First-principles data

Within r2SCAN, Al3As3GaSb (P3m1) is found to have a C33 of 150.8 GPa, a C44 of 32.67 GPa, a ν (Hill average) of 0.252, a hardness (Vickers, empirical estimate) of 6.100 GPa, an isotropic aggregate VP of 5.377 km/s and a shear sound speed (polycrystalline) of 3.094 km/s.
Within PBEsol, FePd9Zn2 (P4/mmm) is found to have a volume per atom of 14.2 Å³/atom.
Within PBEsol, Fe5GaNi6 (C2/m) is found to have a lowest zone-center optical phonon frequency (negative if imaginary) of 118.4 cm⁻¹.
Within PBEsol+SOC, Fe3Ni (P4/mmm) (remark: doubtful: it includes the strain energy of another functional's geometry) is found to have a relative energy vs. the R-3m polymorph of 16.05 meV atom⁻¹.
Bi2Nb3VZr3 (P-62m) was studied in HSE12, where its calculated band gap Eg equals 0.00 eV.
CuNi6Ru (P4/mmm) was studied in r²SCAN+rVV10, where its electronic density of states near the Fermi level (within about 0.2 eV) equals 0.858 states/eV per atom, its spin polarisation near the Fermi level equals -49.41 % and its highest spin moment of any atom equals 1.623 μB.
CoFe5Ni (R3m) (ε_biax = +4.5% in the (10-10) plane) was studied in PBEsol (remark: doubtful: the cells may be in different spin or electronic states, so their differences needn't come from the stated change), where its magnetization M equals 1.23 μB per atom.
In2S3Se3Zr2 (Pm) was studied in LDA, where its calculated band gap Eg equals 0.00 eV.
Tl4MnSnF12 (R-3m) was studied in optB88-vdW (remark: doubtful: it includes the strain energy of another functional's geometry), where its formation energy per atom equals -2.49 eV/atom.
Within PBEsol, Ba2Pd2Ag (C2/c) (on the lattice of Sr2Pd2Ag) is found to have a Debye temperature from elastic wave velocities of 188.2 K.
Within AM05, CdPbSe2 (Pmc21) is found to have a CBM effective mass of 0.53 mₑ.
hcp argon was studied in LDA (VWN), where its CBM effective mass equals 0.60 mₑ. Experimentally, Ar (solid, Fm-3m) has an electron mass of 0.5 m_e (from Wannier series of Xe impurity, impurity exciton spectra).
Within WC, BiP2Y3 (P-3m1) (P = 1 GPa) is found to have an electronic density of states near the Fermi level (within about 0.4 eV) of 0.254 states/eV per atom.
CaAu4In2Sn (R-3m) was studied in PBEsol, where its electronic density of states near the Fermi level (within about 0.2 eV) equals 0.360 states/eV per atom.
Mn3P (I-4) (-0.8% axial strain in the [001] direction) was studied in PBEsol, where its volume per atom equals 10.5 Å³/atom. As measured, unstrained Mn3P (I-4) has a volume of 12.13 Å³/atom (diffraction).
PtS4Zr (P2/m) (ε_biax = -1% in the (100) plane) was studied in LDA, where its CBM effective mass equals 0.41 mₑ.
C2H8ClN5O (P-1) (P = 6 GPa) was studied in OFR2, where its calculated band gap Eg equals 4.16 eV.
La4Cu4As3P (Imm2) (at 1.5 GPa) was studied in AM05, where its electronic density of states near the Fermi level (within about 0.4 eV) equals 0.616 states/eV per atom.
Au4Hg3 (Immm) was studied in r²SCAN+SOC, where its electronic density of states near the Fermi level (within about 0.2 eV) equals 0.292 states/eV per atom.
Cl6Ni2Pb (P-31m) was studied in PBEsol (remark: doubtful), where its CBM effective mass equals 1.83 mₑ.
Within MGGAC, AuIO2Pb2 (R-3m) is found to have a hole conductivity effective mass (directional harmonic mean) of 0.972 mₑ.
Mg4CoSTe4 (I-4) was studied in PBEsol, where its hole conductivity effective mass (directional harmonic mean) equals 1.495 mₑ and its highest spin moment of any atom equals 2.124 μB.
Cu3Se2 (R32) (ε_biax = +3.6% in the (0001) plane) was studied in SCAN, where its electronic density of states near the Fermi level (within about 0.2 eV) equals 0.653 states/eV per atom.
Within PBEsol, Cr3ScTi2 (P4/mmm) (remark: doubtful) is found to have a volume per atom of 15.0 Å³/atom.